First-principles data

PBE+D3(BJ) run on Cl8I3Sb (P-1), point defect Se_{Cl} (site 2 of 4), 1 out of 24 finished: substitution energy = 1.42 eV
DFT (PBEsol) run on 2H-Ag, (0001) surface plane, thickness t = 4.7 Å finished: surface energy = 0.97 J/m2; vs observed: Ag (Fm-3m): mean surface energy = 1.14 J/m² (crystal-vapor)
DFT-LDA run on ordered Hf0.5Zr0.5Se2 (C2/m), 2D form, 1L finished: theoretical band gap = 0.36 eV
DFT (PBEsol) run on Si3Ti2Zr3 (P63/mcm), point defect Hf_{Ti}, 12.5% Hf doping finished: density of states within about 0.4 eV of the Fermi level = 0.574 states/eV per atom
DFT-LDA run on WMoSe4 (C2/m) finished: theoretical smallest direct gap = 1.272 eV; vs observed: WMoSe4 (alloy, P63/mmc): smallest direct gap = 1.56 eV (optical absorption at room temperature)
DFT-LDA run on Ga2GeTe (R3m), (11-20) surface plane, thickness t = 4.2 Å finished: ionization energy = 5.20 eV
MACE-MPA-0 (machine-learned potential) run on Si2GeSn (P3m1), (11-20) surface, 6.2 Å film, hydrogen-capped finished: surface energy relative to the bulk and H2 molecules = 0.180 J/m²
DFT (PBE) run on TiNiSi (P4/nmm), (100) surface, 7.2 Å film finished: density of states within about 0.2 eV of the Fermi level = 1.069 states/eV per atom
PBE+D3(BJ) run on AsB5N2P2 (Cm) finished: theoretical widest gap near the Fermi level = 0.210 eV, theoretical gap between filled and empty levels = 0.210 eV
PBE0@PBE run on As2Te3 (C2/m), 2D form, 2 monolayers finished: theoretical smallest direct gap = 1.438 eV; vs observed: bulk As2Te3 (monoclinic, C2/m): band gap = 1.0 eV (0 K)
rVV10 run on ClFeO (Pmmn), 2D form, 1L (remark: not the ground state) finished: density of states within about 0.2 eV of the Fermi level = 0.935 states/eV per atom, spin polarisation near the Fermi level = -45.23 %, largest spin moment on one atom = 3.133 μB
DFT (PBE) run on NiPdV (Imm2), (110) surface plane, thickness t = 6.5 Å finished: mean distance to the nearest neighbour = 2.495 Å, distance between the film's outermost nuclei = 4.357 Å, shortest distance between two atoms = 2.440 Å